DFT results

Crystal & Space group & System & Theory & Result & experimental value \\
\hline
Mg3TiRh4 & P4/mmm, No. 123 & uniaxial strain ∥ [001]: +1.2% & PBEsol+DMFT & long-time d-shell moment in the paramagnet (maximum over sites) 0.083 Bohr magnetons; largest instantaneous d-electron local moment 1.542 Bohr magnetons; effective mass enhancement 1.112 & - \\
Pb2SnZnS4 & Pm & - & HSE06 & calculated band gap Eg 1.9 eV & - \\
CsLaCdTe3 & Cmcm, No. 63 & - & GGA-PBEsol & atomic volume 39 Å^3/atom & volume = 39.28 Å³/atom (293 K, diffraction) \\
RbNaPo & P4/nmm, No. 129 & - & GGA-PBEsol & calculated band gap Eg 1.2 eV & - \\
Ca3Ag2Ga & P4/mmm, No. 123 & - & rMS-RPBEl & atomic volume 26 Å^3/atom & - \\
Pt3Ni4Cu & I4/mmm, No. 139 & under 10 GPa & HISS & N(E) within ~0.2 eV of EF 0.330 states/eV per atom; spin polarization around the Fermi energy -33.02 %; largest local spin magnetic moment μ_spin 0.950 Bohr magnetons & - \\
cubic CsPbBr3 & Pm-3m, No. 221 & - & r2SCAN-L & E_form -1.5 eV atom⁻¹ & - \\
Fe7Pt & I4/mmm, No. 139 & - & SevenNet-0 (machine-learned potential) & polycrystalline shear modulus in the Voigt-Reuss-Hill approximation 36.83 GPa; Hill-averaged Young's modulus 104.2 GPa; C11 279.6 GPa; C12 140.4 GPa; C13 195.6 GPa; C33 221.1 GPa & - \\